Computed values

tetragonal TiTaAl2 (space group #139) by DFT-PBE -> density of electronic states g(E) within roughly 0.2 eV on either side of the Fermi level 0.621 states/eV per atom, average v_F 4.329 10⁵ m/s
diamond-cubic Ge (space group Fd-3m), +1.5% biaxial strain in the (001) plane by PW91 (remark: doubtful) -> density of electronic states g(E) within roughly 0.2 eV on either side of the Fermi level 0.036 states/eV per atom
CaGaN (space group P4/nmm) by DFT (LDA) -> density of electronic states g(E) within roughly 0.2 eV on either side of the Fermi level 0.142 states/eV per atom
hexagonal diamond tin by revTPSS (remark: doubtful) -> density of electronic states g(E) within roughly 0.2 eV on either side of the Fermi level 0.046 states/eV per atom
hcp rhenium, +1.5% biaxial strain in the (10-10) plane by DFT (r2SCAN) -> density of electronic states g(E) within roughly 0.2 eV on either side of the Fermi level 0.751 states/eV per atom, Drude plasma energy ħω_p averaged over directions 7.561 eV, orientation-averaged ρλ product 6.136 10⁻¹⁶ Ω m², energy difference ΔE with respect to the unstrained lattice 13.89 meV atom⁻¹, mean biaxial stress (tension positive) 9.992 GPa
AlB2-type magnesium diboride (space group #191), -1.6% biaxial strain in the (11-20) plane by DFT-PBEsol -> density of electronic states g(E) within roughly 0.2 eV on either side of the Fermi level 0.230 states/eV per atom, average v_F 8.527 10⁵ m/s, Drude plasma energy ħω_p averaged over directions 7.287 eV, orientation-averaged ρλ product 8.629 10⁻¹⁶ Ω m², energy difference ΔE with respect to the unstrained lattice 5.862 meV atom⁻¹, mean biaxial stress (tension positive) -6.510 GPa [measured: unstrained MgB2 (P6/mmm): plasma energy 6.3 eV (in the basal plane, 295 K, ellipsometry and reflectivity)]
B11 ZrAg (space group #129), +2.4% uniaxial strain along [110] by rVV10 -> density of electronic states g(E) within roughly 0.2 eV on either side of the Fermi level 0.597 states/eV per atom, average v_F 4.441 10⁵ m/s, energy difference ΔE with respect to the unstrained lattice 4.640 meV atom⁻¹, uniaxial tensile stress (negative in compression) 2.966 GPa
cubic HfCu2In (space group #225) by DFT-PBEsol -> density of electronic states g(E) within roughly 0.2 eV on either side of the Fermi level 0.323 states/eV per atom, average v_F 7.278 10⁵ m/s, Hill shear modulus 56.03 GPa, isotropic Young's modulus in the Voigt–Reuss–Hill (VRH) scheme 148.1 GPa, single-crystal elastic constant C11 181.0 GPa, single-crystal elastic constant C12 117.3 GPa
hcp lanthanum (space group #194) by DFT (r2SCAN) -> density of electronic states g(E) within roughly 0.2 eV on either side of the Fermi level 1.550 states/eV per atom
TiNbCN (space group Pmm2) by WC -> density of electronic states g(E) within roughly 0.2 eV on either side of the Fermi level 0.752 states/eV per atom, average v_F 2.580 10⁵ m/s
hexagonal WNbC2 (space group #187) by PBEsol+SOC -> density of electronic states g(E) within roughly 0.2 eV on either side of the Fermi level 0.519 states/eV per atom, average v_F 3.648 10⁵ m/s
tetragonal WMo5Pt2 (space group #115) by LDA+SOC -> density of electronic states g(E) within roughly 0.2 eV on either side of the Fermi level 0.941 states/eV per atom
rock-salt hafnium nitride by DFT-PBEsol -> density of electronic states g(E) within roughly 0.2 eV on either side of the Fermi level 0.301 states/eV per atom, average v_F 11.04 10⁵ m/s, Drude plasma energy ħω_p averaged over directions 9.314 eV, orientation-averaged ρλ product 6.477 10⁻¹⁶ Ω m² [measured: HfN (Fm-3m): plasma energy 8.09 eV (film, 295 K, Drude-Lorentz fit to published optical spectra)]
9R lithium, +1.12% shear strain between [11-20] and [0001] by r²SCAN+D4 -> density of electronic states g(E) within roughly 0.2 eV on either side of the Fermi level 0.457 states/eV per atom, average v_F 8.522 10⁵ m/s, energy difference ΔE with respect to the unstrained lattice 0.056 meV atom⁻¹, shearing stress (τ) 0.066 GPa
fluorite-type PtGa2 (space group #225) by PW91 -> density of electronic states g(E) within roughly 0.2 eV on either side of the Fermi level 0.440 states/eV per atom, average v_F 9.312 10⁵ m/s
CsCl-type LiAg by DFT (LDA) -> density of electronic states g(E) within roughly 0.2 eV on either side of the Fermi level 0.297 states/eV per atom, average v_F 10.13 10⁵ m/s, Drude plasma energy ħω_p averaged over directions 7.927 eV, orientation-averaged ρλ product 8.842 10⁻¹⁶ Ω m²
HfPd2Ga (space group Fm-3m) by DFT (LDA) -> density of electronic states g(E) within roughly 0.2 eV on either side of the Fermi level 0.564 states/eV per atom, average v_F 4.497 10⁵ m/s
cubic rubidium (space group #229), -1.6% biaxial strain in the (001) plane by DFT (r2SCAN) -> density of electronic states g(E) within roughly 0.2 eV on either side of the Fermi level 0.829 states/eV per atom, average v_F 8.175 10⁵ m/s, Drude plasma energy ħω_p averaged over directions 3.804 eV, free-carrier plasma energy in the ab plane 3.807 eV, c-axis Drude plasma frequency 3.797 eV, orientation-averaged ρλ product 26.70 10⁻¹⁶ Ω m² [measured: unstrained Rb (Im-3m): plasma energy 3.65 eV (from optical plasma edge, core polarisation neglected)]
tetragonal titanium disulfide (space group #141) by DFT-PBE (remark: doubtful) -> density of electronic states g(E) within roughly 0.2 eV on either side of the Fermi level 0.148 states/eV per atom
tetragonal RuIrGeV (space group #99) by AM05 -> density of electronic states g(E) within roughly 0.2 eV on either side of the Fermi level 0.840 states/eV per atom, average v_F 3.815 10⁵ m/s
cubic Pb2Si (space group #225) by WC -> density of electronic states g(E) within roughly 0.2 eV on either side of the Fermi level 0.413 states/eV per atom, average v_F 7.945 10⁵ m/s
trigonal HfZrCN (space group #156) by PW91 -> density of electronic states g(E) within roughly 0.2 eV on either side of the Fermi level 0.317 states/eV per atom, average v_F 5.089 10⁵ m/s
trigonal MoIr (space group #164) by LDA (VWN) -> density of electronic states g(E) within roughly 0.2 eV on either side of the Fermi level 0.805 states/eV per atom, average v_F 4.831 10⁵ m/s
AlWCO (space group P3m1) by DFT-PBEsol -> density of electronic states g(E) within roughly 0.2 eV on either side of the Fermi level 0.428 states/eV per atom, average v_F 3.306 10⁵ m/s, Drude plasma energy ħω_p averaged over directions 3.540 eV, free-carrier plasma energy in the ab plane 3.829 eV, c-axis Drude plasma frequency 2.875 eV, orientation-averaged ρλ product 14.55 10⁻¹⁶ Ω m²
B2 RuAl (space group Pm-3m) by DFT (r2SCAN) -> density of electronic states g(E) within roughly 0.2 eV on either side of the Fermi level 0.767 states/eV per atom, average v_F 5.739 10⁵ m/s
H-phase Ti2CS, +2% biaxial strain in the (0001) plane, other dimensions held by PW91 -> density of electronic states g(E) within roughly 0.2 eV on either side of the Fermi level 0.300 states/eV per atom, energy difference ΔE with respect to the unstrained lattice 12.70 meV atom⁻¹, mean biaxial stress (tension positive) 7.853 GPa
orthorhombic PtRu3 (space group #47) by DFT-PBEsol -> density of electronic states g(E) within roughly 0.2 eV on either side of the Fermi level 1.017 states/eV per atom, average v_F 4.800 10⁵ m/s, Drude plasma energy ħω_p averaged over directions 8.095 eV, orientation-averaged ρλ product 4.564 10⁻¹⁶ Ω m²
trigonal Ga2NP (space group #156) by DFT (LDA) -> density of electronic states g(E) within roughly 0.2 eV on either side of the Fermi level 0.085 states/eV per atom
rhombohedral discandium carbide (space group #166) by DFT-PBEsol -> density of electronic states g(E) within roughly 0.2 eV on either side of the Fermi level 0.823 states/eV per atom, average v_F 1.885 10⁵ m/s, Drude plasma energy ħω_p averaged over directions 2.327 eV, free-carrier plasma energy in the ab plane 2.746 eV, c-axis Drude plasma frequency 1.080 eV, orientation-averaged ρλ product 18.33 10⁻¹⁶ Ω m²
rhombohedral silver indium sulfide (space group #166) by DFT (LDA) -> density of electronic states g(E) within roughly 0.2 eV on either side of the Fermi level 0.226 states/eV per atom, average v_F 3.801 10⁵ m/s
hexagonal LaAuGe (space group #186), +1.5% biaxial strain in the (0001) plane, other dimensions held by DFT-PBE (remark: doubtful) -> density of electronic states g(E) within roughly 0.2 eV on either side of the Fermi level 0.117 states/eV per atom
ε-titanium hydride by DFT (r2SCAN) -> density of electronic states g(E) within roughly 0.2 eV on either side of the Fermi level 0.333 states/eV per atom, average v_F 2.785 10⁵ m/s, Drude plasma energy ħω_p averaged over directions 3.246 eV, free-carrier plasma energy in the ab plane 3.180 eV, c-axis Drude plasma frequency 3.373 eV, orientation-averaged ρλ product 15.86 10⁻¹⁶ Ω m²